LaPtP (No. 194) / LDA (VWN) / density of states within about 0.2 eV of the Fermi level 0.395 states/eV per atom
Co3MgC (No. 221), on the lattice of Co3ZnC / r²SCAN (remark: doubtful: the run may have ended in a false, metastable or unconverged electronic or spin state) / largest spin moment on one atom 1.342 μB
RbK3Tl2I6 (No. 5) / GGA-PBEsol / calculated band gap 3.19 eV
TiPt3 (I4/mmm) / HSE12s / volume 14.9 Å³/atom; vs observed: TiPt3 (P-3m1): volume = 14.61 Å³/atom (diffraction)
RhAlI6 (No. 5) / mBEEF (remark: doubtful: it includes the strain energy of another functional's geometry) / energy of formation -0.66 eV/atom
In6WO12 (No. 148) / GGA-PBEsol (remark: without LO-TO splitting) / top optical phonon 800 cm-1
V4GaSiC2 (No. 187) / HSE / bulk modulus 214 GPa
rubidium aluminate (No. 122) / MACE-MPA-0 (machine-learned potential) / energy of formation -2.67 eV/atom
half-Heusler ErPtBi, -2% biaxial strain in the (001) plane / GGA-PBEsol / net moment 0.91 μB/atom
Ti4C2SbTe (No. 187), on the lattice of Hf4C2SbTe / rVV10 / density of states within about 0.2 eV of the Fermi level 0.660 states/eV per atom
TiAl4 (No. 87) / HSE / calculated band gap 0.00 eV
Au2Al2SeS3 (No. 8) / r²SCAN / volume 24.1 Å³/atom